We ran DFT-r2SCAN on a (10-1) slab of AlCa2O6Ta [P21/c] and found that its specific surface energy is 1.57 J m-2. When BaNiO5Y2 [Immm] is calculated with r2SCANh, the net spin moment is 0.00 μB/atom. When a neutral vacancy on the antimony sublattice in lanthanum orthoantimonate (LaSbO4) [P21/c] (Sb-rich) is calculated with r2SCAN+rVV10, the formation energy is 7.60 eV. We ran DFT-r2SCAN on a (10-12) slab of SSn3Zr5 [P63/mcm] and found that its specific surface energy is 1.54 J m-2. When O4SnZr [Cmmm] is calculated with G0W0@r2SCAN (with r2SCAN's spin-orbit coupling added), the computed spin-orbit-corrected G0W0 minimum direct gap is 4.45 eV and the computed G0W0+SOC direct–fundamental gap difference is 0.00 eV. We ran r2SCAN+rVV10 on RuCd8Sn7Sb8As8 [P1] and found that its heat of formation is -0.06 eV per atom. When praseodymium oxytelluride (Pr2O2Te) [I4/mmm] is calculated with DFT-r2SCAN, the mean atomic volume is 21.9 Å^3/atom. As measured, Pr2O2Te (I4/mmm) has a volume of 21.16 Å³/atom (diffraction). When a (331) slab of Al26GaP27 [F-43m] is calculated with DFT-r2SCAN (remark: may be polar), the specific surface energy is 1.32 J m-2. We ran DFT-r2SCAN on a (010) slab of GaNbO12P2S [Cc] and found that its ionization potential is 8.44 eV. When BNd [R-3m] is calculated with r2SCAN+D4, the exfoliation energy is 92.9 meV Å⁻² and the exfoliation energy excluding the vdW contribution is 83.51 meV Å⁻². When C3Ga2Hf5 [R-3m] (ISPIN = 1) is calculated with DFT-r2SCAN, the mean atomic volume is 15.5 Å^3/atom. When a neutral In vacancy in SrCuIn4 [Cmcm] is calculated with DFT-r2SCAN, the change in net spin moment caused by a single vacancy is 0.00 μ_B.